Q: What does r2SCAN+rVV10 give for Pt₂Al₃(0001) surface (No. 164)?
A: The work function Φ is 4.35 eV.

Task: estimate the r²SCAN result for Ag₇CuCr₈Hf₈S₃₂(1 0 1) surface (No. 42).
Answer: surface energy 0.71 J/m^2

Task: estimate the G0W0 with the Bethe-Salpeter equation (from r2SCAN) result for La2O2Te (I4/mmm).
Answer: energy of the lowest-lying direct excitonic state at the G₀W₀+BSE level 3.68 eV and computed exciton binding energy Eb accounted for in the optical band gap 0.24 eV

Experiment gives CuGeO3 (Pmma) a volume of 11.98 Å³/atom (diffraction).
Q: What does r2SCAN+U+rVV10 give for CuGeO₃ (No. 14)?
A: The cell volume per atom is 10.1 Å3/atom.

Q: What does r²SCAN give for Ba₂BiF₂ (No. 139)?
A: The cell volume per atom is 28.2 Å3/atom.

Q: What does r²SCAN give for La₈Ir₂₄Al₁₅Ge (No. 35)?
A: The cell volume per atom is 17.5 Å3/atom.

Q: What does r²SCAN give for Rh₃SnB(1 1 1) surface (No. 221)?
A: The surface energy is 1.70 J/m^2.

Task: estimate the r²SCAN result for LiHg3 (P63/mmc).
Answer: compression modulus 31 GPa

Q: What does GGA-PBEsol give for Sc₇Ga₂Te₂ (No. 44)?
A: The cell volume per atom is 22.0 Å3/atom.

Task: estimate the r2SCAN+rVV10 result for ScSn₃ (No. 221).
Answer: formation enthalpy -0.26 eV atom⁻¹

Q: What does r²SCAN give for Zr₁₅MnSi₁₆ (No. 5) (remark: the magnetic order is undecided)?
A: The largest atomic magnetic moment is 3.77 μB, the magnetic polarization J is 0.08 T, the absolute DOS spin polarization at EF is 9 % and the energy gain of the FM state over the most stable alternative spin configuration is 19 meV per magnetic atom.

Q: What does r²SCAN give for Mn₃CoSi₄(31̄2̄1) surface (No. 146)?
A: The surface energy is 1.81 J/m^2.

Q: What does r2SCAN+rVV10 give for a silver interstitial (Agᵢ) in CdBeTe₂ (No. 33) (remark: may include the filling of a band)?
A: The binding energy of a single interstitial Ag atom is -2.25 eV.

Q: What does r²SCAN give for the (111) surface of Yb3AlO (Pm-3m)?
A: The surface energy is 1.24 J/m^2.

Task: estimate the r2SCANh result for YAsS (No. 62).
Answer: ρ 5.22 g/cm3 and energy relative to the most stable decomposition products -47 meV/atom

Experiment gives CdO (Fm-3m) a smallest direct gap of 2.28 eV (100 K, thermoreflectance) and a density of 8150 kg/m³ (cubic, 298 K).
Task: estimate the HSE result for monteponite (CdO).
Answer: computed direct gap Eg^dir 2.27 eV, ρ 8.18 g/cm3 and energy relative to the most stable decomposition products -302 meV/atom